First-principles data

compound, symmetry, system, theory, V/N [A^3/atom], measured
hexagonal CdZn2O3, "P6_3mc, No. 186", -, PET-OMat-S (machine-learned potential), 13.8, -
cubic SrCaNbTiO6, "F-43m, No. 216", -, DFT-PBE, 12.6, -
orthorhombic B3N2P, "Imm2, No. 44", -, DFT-r2SCAN, 7.7, -
LiV2O4, P2/m, -, DFT-PBE, 10.3, "LiV2O4 (Fd-3m): volume = 10.00 Å³/atom (295 K, diffraction)"
trigonal Zn2AsBr, "P3m1, No. 156", +3% biaxial strain parallel to (11-20), PET-MAD-S 1.6 (machine-learned potential), 26.8, -
trigonal SnSSe, "P-3m1, No. 164", -, vdW-DF-cx, 24.8, -
tetragonal Ru2Cu, "I4/mcm, No. 140", -, PET-OMat-S (machine-learned potential), 13.5, -
orthorhombic Ag3Cu3Sn2, "Pmm2, No. 25", -, MACE-MPA-0 (machine-learned potential), 17.1, -
tetragonal Cd5Se2Te3, "I-4m2, No. 119", -, RPBE, 35.2, -
β-HgS, -, -, PET-OMat-S (machine-learned potential), 27.0, volume = 25.05 Å³/atom (diffraction)
monoclinic BeZn3Te4, "Cm, No. 8", -, MACE-MPA-0 (machine-learned potential), 28.0, -
rhombohedral Sb2Te3, "R-3m, No. 166", -, PET-MAD-S 1.6+D3(BJ) (machine-learned potential), 32.9, "volume = 31.97 Å³/atom (302 K, diffraction)"
zinc-blende AlAs, F-43m, -, DFT-PBE, 23.5, volume = 22.67 Å³/atom (diffraction)
cubic Sr3Ga, "Fm-3m, No. 225", -, DFT (LDA), 33.8, -
orthorhombic ScPb2NbO6, "Pmm2, No. 25", -, MACE-MPA-0 (machine-learned potential), 14.5, -
vacancy-ordered double perovskite Cs2PbCl6, -, -, RPBE, 36.4, volume = 31.57 Å³/atom (diffraction)